First-principles data

gallium bismuthide (P4/nmm), at the lattice parameters of InBi
functional: DFT (PBEsol)
DOS near EF (about ±0.4 eV): 0.450 states/eV per atom

PtSe2 (R-3m)
functional: HSE06+D3(BJ)
cell volume per atom: 21.1 A^3/atom
lab value: PtSe2 (P-3m1): volume 20.18 Å³/atom (diffraction)

TiZnB (P-3m1)
functional: mBEEF
formation energy: -0.54 eV per atom

InGa3P2As2 (R3m), shear strain of +1.12% between the [0001] and [1-100] directions
functional: DD-r2SCANH
calculated VBM–CBM gap: 1.06 eV

CIN (R3m)
functional: r2SCAN+D3(BJ)
calculated VBM–CBM gap: 4.66 eV

BaMg4GeSi2 (P4/mmm)
functional: optB88-vdW
formation energy: -0.32 eV per atom

GaInS2 (R3m), at the lattice parameters of ScInS2
functional: hybrid DFT (HSE06)
remark: doubtful: a control may not isolate what it is meant to, or may not be quite as described
calculated direct band gap: 1.643 eV

Ti3Mo2Rh (P4/mmm)
functional: DFT (r2SCAN)
calculated density: 7.922 g/cm^3
mean nearest-neighbour distance: 2.706 Å
a: 3.118 Å
unit-cell parameter c: 9.455 Å
average distance from the Ti site to its 14 nearest neighbors: 2.889 Å

Pb2GeSn (Pmm2)
functional: DFT (LDA)
remark: without LO-TO splitting
highest optical phonon frequency at Γ: 201 1/cm

Rb2SiF2Cl4 (C2/m)
functional: DFT (r2SCAN)
static dielectric constant ε0: 5.4

CrTe2 (Pa-3)
functional: HISS
calculated VBM–CBM gap: 0.00 eV

rock-salt lead telluride (Fm-3m), uniaxial strain ∥ [111]: +1.2%
functional: SG4
remark: without LO-TO splitting
highest optical phonon frequency at Γ: 53 1/cm
lab value: unstrained PbTe (rocksalt, Fm-3m): highest zone-centre phonon 31.46 cm⁻¹ (296 K, inelastic neutron scattering)

CoPt5Fe2 (I4/mmm)
functional: DFT (r2SCAN)
calculated density: 16.72 g/cm^3
mean nearest-neighbour distance: 2.714 Å
a: 5.463 Å
unit-cell parameter c: 7.627 Å
average distance from the Co site to its 12 nearest neighbors: 2.720 Å

PbLaAgSeTe2 (Cmcm)
functional: DFT (LDA)
remark: doubtful: it includes the strain energy of another functional's geometry
formation energy: -0.80 eV per atom

Ta2Mo3 (I4/mmm)
functional: DFT (PBEsol)
incompressibility: 254 GPa

Cs2NiPdCoS4 (C2/m)
functional: DFT (r2SCAN)
average electron effective mass: 1.07 m₀

Pt3Cu (P63/mmc)
functional: SOGGA
formation energy: -0.05 eV per atom

Pb3CdSnS5 (R3m), uniaxial strain ∥ [0001]: -0.5%
functional: hybrid DFT (HSE06)
strain averaged over the two transverse directions: 0.164 %

CaZnSi (Imma)
functional: DFT (r2SCAN)
cell volume per atom: 18.5 A^3/atom

CsRbAgSb (Ama2)
functional: DFT (PBEsol)
cell volume per atom: 38.5 A^3/atom

Al2Si (P4/nmm), at the lattice parameters of Mg2Si
functional: hybrid DFT (HSE06)
calculated VBM–CBM gap: 0.00 eV

WVSi4 (P4/nmm)
functional: DFT (PBEsol)
elastic stiffness constant C33: 489.1 GPa
elastic stiffness constant C44: 214.2 GPa
νH: 0.176
aggregate compressional wave velocity VP: 7.674 km/s
polycrystalline shear wave velocity: 4.812 km/s
elastic Debye temperature θD: 671.7 K

GaAl2N3 (Imm2), +1.5% uniaxial deformation along [001], cell otherwise fixed
functional: DFT (r2SCAN)
mean nearest-neighbour distance: 1.906 Å
shortest Ga–X distance (X in the first shell): 1.957 Å
distance from Ga to its farthest first-shell neighbor: 1.971 Å

Zr6Ta3Ir2Rh (Cmmm)
functional: hybrid DFT (HSE06)
calculated VBM–CBM gap: 0.00 eV

Pb5S3Se2 (R-3m), uniaxial strain ∥ [0001]: -3%
functional: DFT (PBEsol)
strain energy Es: 3.717 meV/atom
stress along the uniaxial loading direction (positive for tension): -1.438 GPa

magnesium silicon phosphide (Cm)
functional: r2SCAN+rVV10
cell volume per atom: 20.8 A^3/atom
lab value: MgSiP2 (I-42d): volume 20.65 Å³/atom (diffraction)

AgCuAsO4 (I-4)
functional: DFT (r2SCAN)
directionally averaged hole effective mass (harmonic mean): 1.357 m₀
maximum atom-resolved spin moment: 0.660 μB

TaTiVN3 (P3)
functional: DFT (r2SCAN)
DOS near EF (about ±0.4 eV): 0.284 states/eV per atom

SnSi7 (R3m), (0001) plane strained biaxially by -1%
functional: DFT (r2SCAN)
cell volume per atom: 21.4 A^3/atom

Zr2PtSi2 (P4/mbm)
functional: rSCAN
formation energy: -1.09 eV per atom

CdZnGe2Sb4 (I-4)
functional: DFT (r2SCAN)
formation energy: -0.03 eV per atom

Sc8Zr2ZnHg (I4/mmm)
functional: DFT (r2SCAN)
formation energy: -0.12 eV per atom